Simulation summary

Fe2PdB2 (P4/mbm)
functional: r2SCAN
mean atomic volume: 9.7 A^3/atom

Sr-åkermanite (Sr2MgSi2O7) (P-421m)
functional: r2SCAN
mean atomic volume: 13.8 A^3/atom
expt.: volume 13.81 Å³/atom (293 K, diffraction)

Ru₃Ta (R3̄m, rhombohedral)
functional: PBEsol
mean atomic volume: 14.3 A^3/atom

PdBaO₃ (P6₃mc, hexagonal)
functional: PBEsol
mean atomic volume: 14.8 A^3/atom

Ti4Bi3Sb (R3)
functional: PBEsol
mean atomic volume: 20.5 A^3/atom

ordered Sr₂Al₁.₅Ga₁.₅ (Amm2, orthorhombic)
functional: PET-OMAD-S (machine-learned potential)
mean atomic volume: 28.0 A^3/atom

ordered Ga₀.₅Al₀.₅Sb (Pmn2₁, orthorhombic)
functional: HSE06
mean atomic volume: 29.1 A^3/atom

Cs5AuAs2 (R-3m)
functional: HSE06
mean atomic volume: 40.9 A^3/atom

Zn₃Hg₂Mg₂S₇ (Cm, monoclinic)
functional: MACE-MPA-0 (machine-learned potential)
mean atomic volume: 22.9 A^3/atom

RbTlIn2Cl4 (P2/m)
functional: PBEsol
mean atomic volume: 32.1 A^3/atom

Al₂W₃Ta₃ (R32, rhombohedral)
functional: PET-OMAD-S (machine-learned potential)
mean atomic volume: 16.1 A^3/atom

Ag₈Au (I4/mmm, tetragonal)
functional: PBEsol
mean atomic volume: 16.7 A^3/atom